{"compound": "F (elemental fluorine)", "space_group": "#12", "system": "at 4.5 GPa", "method": "r2SCAN-L", "calculated smallest direct gap [eV]": 2.479}
{"compound": "Zn4As2IBr", "space_group": "#82", "system": "biaxially strained by -0.8% in the (100) plane", "method": "DD-r2SCANH", "calculated smallest direct gap [eV]": 2.583}
{"compound": "CdZn3Se3Te", "space_group": "#8", "system": "+1.5% uniaxial deformation along [001]", "method": "MN12-SX", "calculated smallest direct gap [eV]": 1.178}
{"compound": "Sr2GeO4", "space_group": "I4/mmm", "system": "+2% biaxial strain in the (001) plane", "method": "r²SCAN", "calculated smallest direct gap [eV]": 3.822}
{"compound": "Be3N2 (triberyllium dinitride)", "space_group": "#194", "system": "biaxially strained by +2.4% in the (0001) plane", "method": "RS-DDH", "calculated smallest direct gap [eV]": 6.522, "lab value": "Be3N2 (Ia-3): band gap 3.8 eV (film, ellipsometry)"}
{"compound": "Ga2GeTe", "space_group": "#122", "system": "biaxially strained by +2% in the (001) plane", "method": "LAK", "calculated smallest direct gap [eV]": 0.748}
{"compound": "MgZn4SSe4", "space_group": "#160", "method": "PBEsol0", "calculated smallest direct gap [eV]": 3.184}
{"compound": "Mg3Se2Te", "space_group": "I-4m2", "method": "DFT-LDA", "calculated smallest direct gap [eV]": 1.925}
{"compound": "Bi2STeBr2", "space_group": "#156", "system": "in the Bi2STeCl2 lattice", "method": "HSE06+D3", "calculated smallest direct gap [eV]": 1.661}
{"compound": "NaGeO6I", "space_group": "#149", "method": "PBE0", "calculated smallest direct gap [eV]": 5.679}
{"compound": "CdSe", "space_group": "P42/mnm", "system": "on the lattice of CdS", "method": "r2SCAN+D3(BJ)-ATM+SOC", "calculated smallest direct gap [eV]": 1.407, "lab value": "unstrained CdSe (hexagonal, P63mc): band gap 1.74 eV"}
{"compound": "Mg6SO3Se2", "space_group": "#1", "method": "GW (G0W0 from HSE06)", "calculated smallest direct gap [eV]": 3.913}
{"compound": "AgZnSO4F", "space_group": "#15", "method": "CAM-B3LYP", "calculated smallest direct gap [eV]": 7.817, "shear modulus (Hill average) [GPa]": 22.02, "Young's modulus (Hill average) [GPa]": 60.20, "Poisson's ratio (Hill average)": 0.367, "longitudinal speed of sound in a polycrystal [km/s]": 4.651, "transverse speed of sound in a polycrystal [km/s]": 2.133}
{"compound": "Ga2Al3PSb4", "space_group": "#160", "method": "M06", "calculated smallest direct gap [eV]": 1.160}
{"compound": "ZnO (zinc(II) oxide)", "space_group": "#160", "system": "+4.5% uniaxial deformation along [0001]", "method": "GGA-PBEsol", "calculated smallest direct gap [eV]": 0.571, "lab value": "unstrained ZnO (P63mc): band gap 3.4 eV (0 K)"}
{"compound": "Bi2O2Se (bismuth oxyselenide)", "space_group": "#139", "system": "+3% biaxial strain parallel to (100), zero out-of-plane strain", "method": "HISS", "calculated smallest direct gap [eV]": 2.088, "energy relative to the unstrained cell [meV/atom]": 19.67, "mean in-plane stress, positive in tension [GPa]": 5.415}